Computed values

## pseudobrookite magnesium dititanate
HSE06 hybrid DFT results
c33: 276 GPa
c44: 83.6 GPa
c66: 57.4 GPa

## elpasolite cesium silver indium chloride
LAK results
average volume per atom: 29.7 Å3/atom
lab value: volume = 28.68 Å³/atom (213 K, diffraction)

## η-TiNi3 (P63/mmc)
DFT (PBE) results
average volume per atom: 11.8 Å3/atom
lab value: volume = 11.67 Å³/atom (diffraction)

## jeppeite (potassium hexatitanate) (C2/m)
AM05 results
average volume per atom: 12.6 Å3/atom
lab value: volume = 12.73 Å³/atom (diffraction)

## ZrSi2 (Cmcm)
SCAN results
shear modulus (isotropic average): 100 GPa
Young's modulus of a randomly oriented polycrystal: 240 GPa
ν_iso: 0.195
c11: 249 GPa
c12: 77.6 GPa
c13: 88.0 GPa
lab value: Young's modulus = 259.97 GPa, Poisson's ratio = 0.22

## CsCl-type PdIn
r2SCAN+D3 results
ΔHf: -0.59 eV/atom
lab value: formation enthalpy = -0.6364 eV/atom (powder, 320 K, liquid-tin solution calorimetry)

## L21 Ni2TiGa
HSE06 hybrid DFT results
lattice parameter a: 5.835 Å
lab value: a = 5.88 Å (diffraction)

## CeRu2Si2 (I4/mmm)
MS2 results
ΔHf: -0.79 eV/atom

## Co2FeSi (Fm-3m)
DFT-LDA results
magnetic moment: 1.21 μ_B/atom
lab value: saturation moment per atom = 1.49 μB (at 4.2 or 5 K)

## Ni3Ti-type HfPd3
DFT (PBEsol) results
lattice parameter a: 5.587 Å
length of lattice vector c: 9.163 Å
lab value: a = 5.593, c = 9.193 Å (D0_24)

## Pb2NbO2(SeO3)2Cl (P21), on the r2SCAN structure
DD-RSH-CAM with spin-orbit coupling results
calculated band gap Eg: 4.65 eV
lab value: Pb2NbO2(SeO3)2Cl (monoclinic): band gap = 3.67 eV

## manganese(II,III) oxide (I4_1/amd)
PBE+U results
remark: without LO-TO splitting
top zone-centre optical mode: 608 cm⁻¹
lab value: highest zone-centre phonon = 660 cm⁻¹ (tetragonal spinel, single crystal, 300 K, Raman scattering)

## CdI2-type palladium ditelluride
vdW-DF-cx results
average volume per atom: 24.1 Å3/atom
lab value: volume = 23.90 Å³/atom (113 K, diffraction)

## FeSO4 (Pnma)
revPBE+D3 results
remark: D3 may have made this false
ΔHf: -1.20 eV/atom
lab value: FeSO4 (phase not stated): formation enthalpy = -928.4 kJ/mol (298 K)

## triiron phosphide (I-4)
B3LYP results
ΔHf: -0.15 eV/atom
lab value: formation enthalpy = -39 kcal/mol (298 K)

## SmRh2 (Fd-3m)
DFT (PBE) results
average volume per atom: 18.4 Å3/atom
lab value: volume = 17.61 Å³/atom (diffraction)